formula & space group & case & observed & theory & remark & result \\
\hline
Sc₂InN₃ & #12 & C2/m order with 50% unlike pairs & - & PW91 & doubtful: it includes the strain energy of another functional's geometry & energy relative to the C2/m ordering with 44% unlike pairs 5.197 meV/atom \\
InGa₅Se₄S₂ & #8 & +1.2% biaxial strain in the (100) plane & - & PBE+D3 & - & m_e* 0.13 m_e \\
alpha-CsCl & #221 & +0.75% biaxial strain in the (111) plane & unstrained CsCl (Pm-3m): band gap 8.2 eV & B3PW91 & - & computed minimum vertical band gap 7.074 eV \\
Pb₃Zn₃S₂Se₄ & #99 & - & - & PBE & - & atomic volume 25 Å^3/atom \\
GeSiCSn & Pmm2 & at 3 GPa & - & revPBE & - & average DOS within approximately ±0.2 eV of the Fermi level 0.243 states/eV per atom; ⟨v_F⟩ 8.888 10⁵ m/s \\
CuCl & #129 & - & CuCl (P63mc): volume 21.25 Å³/atom (diffraction) & PBE+U & - & atomic volume 23 Å^3/atom \\
Hf₃Ge₂ & #127 & -2% biaxial strain in the (110) plane & - & CHGNet 0.3.0 (machine-learned potential) & - & atomic volume 19 Å^3/atom \\
GaAlN2 & P3m1 & - & Al0.5Ga0.5N (alloy, P63mc): electronic permittivity 4.4 (film, in the basal plane, infrared ellipsometry) & PBEsol & - & lowest q = 0 optical phonon frequency ν_opt (minus sign if imaginary) 181.2 cm-1; direction-averaged optical dielectric constant 5.128; isotropically averaged refractive index n(λ → ∞) 2.265; optical birefringence (extraordinary minus ordinary) 0.040 \\